Calculated properties

Experimentally, Na2O11Ta4 (R-3c) has a band gap of 4.3 eV (powder). According to HSE, natrotantite (Na2O11Ta4) has a theoretical electronic band gap of 5.0 eV.